Q: What does HSE06@PBE give for GaAlO3 (space group R-3)?
A: The calculated energy gap is 5.87 eV.
In the lab, GaAlO3 (alloy, R-3c) shows a band gap of 6.45 eV (film, XPS energy-loss onset).

Q: What does LDA give for SnGeSi2O8 (space group Pm) (+1.5% biaxial strain in the (001) plane)?
A: The calculated energy gap is 1.93 eV.

Q: What does PBEsol give for As2Sb2SeTe5 (space group Pm)?
A: The calculated energy gap is 0.32 eV.

Task: estimate the HSE06 result for ordered InP0.25As0.75 (space group P-43m) (-0.8% uniaxial strain along [111]).
Answer: calculated energy gap 0.42 eV

Task: estimate the PBE+SOC result for a 2D slab of GeS.
Answer: calculated energy gap 1.70 eV

Q: What does PBE give for TiHfNbN3 (space group P3m1)?
A: The calculated energy gap is 0.00 eV.

Q: What does PBEsol give for FeNi2 (space group Cmmm)?
A: The calculated energy gap is 0.00 eV.

Q: What does HSE06 give for ordered Na0.5Li0.5Cl (space group P4/mmm)?
A: The calculated energy gap is 7.02 eV.

Task: estimate the HSE06@PBE result for BaSrHf2O6 (space group P4/nbm).
Answer: calculated energy gap 5.56 eV

Q: What does PBEsol give for YPtBi (space group F-43m) (+1.6% uniaxial strain along [001], other dimensions held)?
A: The calculated energy gap is 0.00 eV.

Task: estimate the rVV10 result for Ba3ReH7 (space group P63/mmc) (on the lattice of Sr3ReH7) (remark: doubtful: the gap is so narrow that the bands may be crossed or inverted).
Answer: calculated energy gap 0.04 eV

Task: estimate the PBEsol result for 8H-ZnS (space group P63mc).
Answer: calculated energy gap 2.10 eV
In the lab, ZnS (P63mc) shows a band gap of 3.83 eV (8H).

Q: What does r²SCAN+D4 give for SiO2 (space group P6222)?
A: The calculated energy gap is 6.14 eV.
As measured, SiO2 (phase not stated) has a band gap of 8.95 eV.

Task: estimate the HSE06@PBE result for InAl4BN6 (space group Cm) (at 3 GPa).
Answer: calculated energy gap 3.56 eV

Task: estimate the GW (G0W0 from PBE) result for cubic CaZrO3 (at 3 GPa).
Answer: calculated energy gap 5.08 eV

Q: What does GW (G0W0 from PBE) give for ordered Hf0.5Ti0.5O2 (space group P-4m2) (on the lattice of HfZrO4)?
A: The calculated energy gap is 3.49 eV.
In the lab, Hf0.5Ti0.5O2 (orthorhombic, Pbcn) shows an optical gap of 3.42 eV (film, as deposited, indirect allowed transition, XPS Hf:Ti 0.48:0.52, optical absorption).

Q: What does PBE give for Ti2V2Si3Hf (space group Pmmm)?
A: The calculated energy gap is 0.00 eV.

Task: estimate the PBEsol result for ScInO3 (space group I4/mcm).
Answer: calculated energy gap 1.55 eV

Q: What does HSE06 give for Y2ScAlO6 (space group P4/mmm)?
A: The calculated energy gap is 3.90 eV.

Task: estimate the r²SCAN+D3(BJ) result for HfSnS2Se2 (space group P3m1) (-1.5% uniaxial strain along [11-20]).
Answer: calculated energy gap 0.85 eV

Task: estimate the PBEsol result for RbLaSn2O6 (space group I-42m).
Answer: calculated energy gap 1.49 eV

Task: estimate the PBE result for a 2D slab of ordered ZrNCl0.75Br0.25.
Answer: calculated energy gap 1.84 eV

Q: What does HSE06@PBE give for Ga2AlSb3 (space group I-4m2) (-3% biaxial strain in the (001) plane)?
A: The calculated energy gap is 1.18 eV.

Task: estimate the HSEsol result for ordered Sc0.5Ga0.5N (space group R-3m).
Answer: calculated energy gap 1.89 eV

Q: What does RPBE give for CaMgPCl (space group R3m)?
A: The calculated energy gap is 1.99 eV.

Task: estimate the HSE06@PBE result for K3TaO8 (space group I-42m) (-0.75% biaxial strain in the (001) plane).
Answer: calculated energy gap 5.62 eV

Task: estimate the HSE03 result for a 2D slab of GaSbSeTe2.
Answer: calculated energy gap 0.41 eV

Task: estimate the LAK result for Sr2AlSbO6 (space group Fm-3m) (+2.25% uniaxial strain along [110]).
Answer: calculated energy gap 3.06 eV

Task: estimate the HSE06 result for TiYAl2O6 (space group Imm2).
Answer: calculated energy gap 2.97 eV

Task: estimate the SCAN result for TaSiGe2 (space group P-4m2).
Answer: calculated energy gap 0.00 eV

Task: estimate the PBE result for Ti2TaVO8 (space group Pmm2) (+1.5% shear strain between [100] and [001]).
Answer: calculated energy gap 0.00 eV

Q: What does GW (G0W0 from PBE) give for ordered AlP0.5As0.5 (space group R3m)?
A: The calculated energy gap is 2.05 eV.